In2AlP2As (P3m1) by GGA-PBE => compression modulus 62 GPa
TaIr₃ (Pm3̄m, #221), at the lattice parameters of FeIr₃ by GGA-PBE => compression modulus 459 GPa
Pb₄SnSe₅ (I4/mmm, #139) by GFN1-xTB (tight binding) => compression modulus 98 GPa
Ge₂NBr (Pmn2₁, #31) by DFT-LDA => compression modulus 35 GPa
B₃PAsSb (P3m1, #156) by GGA-PBE => compression modulus 124 GPa
HfCd₂ (Fd3̄m, #227) by GGA-PBEsol => compression modulus 106 GPa
Mg3SeTe2 (I-4m2) by GGA-PBEsol => compression modulus 40 GPa
TaSi7C4Ge4 (P3m1) by SevenNet-l3i5 (machine-learned potential) => compression modulus 116 GPa
MnCo₂Ni₃ (C2/m, #12) by MACE-MPA-0 (machine-learned potential) => compression modulus 178 GPa
cubic double perovskite Cs₂InSbBr₆ by r²SCAN => compression modulus 17 GPa
CdIn2Se2Te2 (Aem2) by MACE-MPA-0 (machine-learned potential) => compression modulus 25 GPa
rock-salt ZrN (Fm-3m) by DFT-LDA => compression modulus 284 GPa [measured: bulk modulus 248 GPa]